DFT results

orthorhombic Ba2SiO4 (Pnma)
functional: MS2
E_form: -3.1 eV/atom
experiment: formation enthalpy = -544.8 kcal/mol

zinc blende aluminum arsenide (F-43m, No. 216), at the r2SCAN geometry
functional: RPA
remark: from grey As
E_form: -0.7 eV/atom
experiment: formation enthalpy = -29 kcal/mol

orthorhombic molybdenum trioxide
functional: r2SCAN
E_form: -2.1 eV/atom
experiment: formation enthalpy = -745.17 kJ/mol (orthorhombic, 298.15 K, combustion calorimetry)

C40 NbSi2 (P6222)
functional: AM05
E_form: -0.7 eV/atom
experiment: formation enthalpy = -161 kJ/mol (give or take 0.017, at 298 K)

PdPb2 (I4/mcm, No. 140)
functional: LAK
E_form: -0.1 eV/atom

antifluorite sodium sulfide (Fm-3m, No. 225)
functional: r2SCAN
E_form: -1.3 eV/atom
experiment: formation enthalpy = -364.8 kJ/mol (298 K)

ScAu (Pm-3m, No. 221)
functional: LDA
E_form: -0.9 eV/atom
experiment: formation enthalpy = -152 kJ/mol

strontium magnesium fluoride (SrMgF4) (P2_1, No. 4)
functional: MS2
E_form: -3.7 eV/atom